First-principles data

optB88-vdW predicts that the (100) surface of Zn5S2Se2Te (Imm2) (8.0 Å film) (remark: doubtful: it includes the strain energy of another functional's geometry) has a specific surface energy of 0.5 J/m².
DFT (PBEsol) predicts that GeSi₅ (Imm2) has an atomic volume of 20 A^3/atom.
DFT-LDA predicts that antimony substituting for germanium (Sb_Ge) in LiGe₂N₃ (Cmc2₁) (1 out of 12) has a net spin magnetic moment per cell of 0.925 Bohr magnetons and a maximum local spin moment of 0.191 Bohr magnetons.
hybrid DFT (HSE06) predicts that Li₂TaNbO₆ (R3) has a computed band gap of 5.0 eV.
PBE+D3(BJ) gives a sheet of CaH4CdO4 (P2/m) (2 layers) a conduction band minimum below the vacuum level of 1.8 eV.
DFT (PBE) gives a two-dimensional structure of HfSe₂ a computed band gap of 0.5 eV.
DFT (PBEsol) predicts that ScCu2AlO4 (C2/m) (remark: without LO-TO splitting) has a highest-frequency Γ mode without LO–TO splitting of 721 cm^-1.
rev-vdW-DF2 gives phosphorus substituting for selenium (P_Se) (next to 2 Sn and 1 Ta) in TaSnS₂Se₂ (Pm) (1 out of 8) an energy of substitution of 1.3 eV.
DFT (PBEsol) gives the (100) InGaAlAs₃ surface (Imm2) (thickness t = 10.3 Å) a computed minimum direct band gap of 0.944 eV.
DFT (PBE) predicts that Hf₃Ge₃N₈ (Imm2) has an a-axis length of 6.002 Å, a unit cell dimension b of 6.273 Å and a c of 9.092 Å.
DFT (r2SCAN) gives a neutral interstitial hydrogen atom (Hᵢ) in HfZrTiGeO₈ (I-4) (simulation box of 24 atoms) (remark: doubtful) a net spin magnetic moment per cell of 0.046 Bohr magnetons and a maximum local spin moment of 0.455 Bohr magnetons.
PET-OMat-S (machine-learned potential) predicts that FePd₂Ni₄ (C2/m) has an atomic volume of 12 A^3/atom.
PBE+D3(BJ) gives a sheet of ZrS2 (P63/mmc) (4 layers) a mean nearest-neighbour (NN) spacing of 2.574 Å, a vertical distance between the top and bottom atoms of 21.18 Å and a mean layer spacing of 6.011 Å.
DFT (r2SCAN) predicts that Si₂CGe (Pmm2) has an a-axis length of 3.463 Å, a unit cell dimension b of 3.540 Å and a c of 5.065 Å.
DFT (PBE) predicts that the (100) Y₂ScInN₄ surface (I-4m2) (thickness t = 12.0 Å) has a specific surface energy of 0.9 J/m².
DFT-LDA predicts that cadmium substituting for magnesium (Cd_Mg) (site 3 of 3) in Mg₅Al₃ (C2) (x_Cd = 5%) has an a-axis length of 6.038 Å, a unit cell dimension b of 8.547 Å, a c of 6.706 Å, an average distance from the dopant site to its 12 nearest neighbors of 3.004 Å and a ΔV_atom/V_atom of -0.284 %.
DFT-LDA gives CdHg2Te3 (P3m1) (remark: doubtful: it includes the strain energy of another functional's geometry) a formation energy from the elements of -0.1 eV atom⁻¹.
When bulk C (diamond, Fd-3m) is measured, the smallest direct gap is 7.3 eV. DFT (PBEsol) predicts that the (110) surface of cubic diamond (C) (H-terminated 8.8 Å slab) has a computed minimum direct band gap of 2.120 eV.
DFT-LDA gives the (11-20) IrPtAu₂ surface (P-6m2) (thickness t = 5.5 Å) a specific surface energy of 1.9 J/m².
When K2AgBi (C2221) is measured, the volume is 35.01 Å³/atom (diffraction). DFT (PBE) predicts that K₂AgBi (Cmcm) has an atomic volume of 37 A^3/atom.
Measurements on SiO2 (amorphous) find an electron affinity of 0.9 eV (300 K, approximate). r²SCAN+rVV10 gives the (100) surface of stishovite (SiO₂) (P4₂/mnm) (thickness t = 10.5 Å) a conduction band minimum below the vacuum level of 3.6 eV.
SevenNet-l3i5 (machine-learned potential) gives ZnCdRh4O8 (F-43m) a formation energy from the elements of -0.8 eV atom⁻¹.
r²SCAN+D3(BJ) predicts that a two-dimensional structure of 2H-WSSe (P6₃mc) (thickness of 3 layers) (remark: doubtful) has an ionization potential of 3.8 eV.
When CoFe0.5Al0.5 (Pm-3m) is measured, the ordered moment is 2.68 μB (film, 10 nm, for Fe, 300 K, XMCD sum rules). DFT (r2SCAN) gives Co₂AlFe (P4/mmm) a maximum local spin moment of 2.938 Bohr magnetons.